Calculated properties

According to r2SCAN, Pd$_{3}$V [Fmmm] has an atomic volume of 14 Å3/atom. Experiment gives Pd3V (I4/mmm) a volume of 14.34 Å³/atom (diffraction). According to PBEsol, TaV$_{5}$W$_{2}$ [I4/mmm] has a D(E) averaged from about 0.2 eV below to about 0.2 eV above E$_{F}$ of 1.335 states/eV per atom, a Voigt–Reuss–Hill shear modulus of 55.07 GPa, a modulus of elasticity (Hill average) of 152.9 GPa, an elastic stiffness constant C$_{11}$ of 341.9 GPa, an elastic stiffness constant C$_{12}$ of 168.7 GPa and an elastic stiffness constant C$_{13}$ of 172.6 GPa. According to SevenNet-0 (machine-learned potential), AsCuSSi [R3m] (remark: without LO-TO splitting) has a top zone-centre optical mode of 480 cm-1. According to MACE-MPA-0 (machine-learned potential), C$_{2}$PSnTa$_{4}$ [P$\bar{6}$m2] has a Voigt–Reuss–Hill shear modulus of 112.3 GPa, a modulus of elasticity (Hill average) of 288.0 GPa, an elastic stiffness constant C$_{11}$ of 378.5 GPa, an elastic stiffness constant C$_{12}$ of 142.1 GPa, an elastic stiffness constant C$_{13}$ of 153.6 GPa and an elastic stiffness constant C$_{33}$ of 328.8 GPa. At the PBEsol level, cristobalite-type BAsO4 [I-4] (-2.4% biaxial strain in the (110) plane) shows an atomic volume of 11 Å3/atom. When unstrained BAsO4 (I-4) is measured, the volume is 11.26 Å³/atom (diffraction). At the SevenNet-l3i5 (machine-learned potential) level, 2H delafossite copper gallium oxide shows an atomic volume of 11 Å3/atom. Measurements on CuGaO2 (R-3m) find a volume of 11.32 Å³/atom (diffraction). At the r2SCAN level, AgCuPbSiTe4 [I-4] shows a theoretical band gap of 0.6 eV. According to BEEF-vdW, MgAuGa [F-43m] has an atomic volume of 21 Å3/atom. Measurements on MgAuGa (P-62m) find a volume of 17.62 Å³/atom (296 K, diffraction).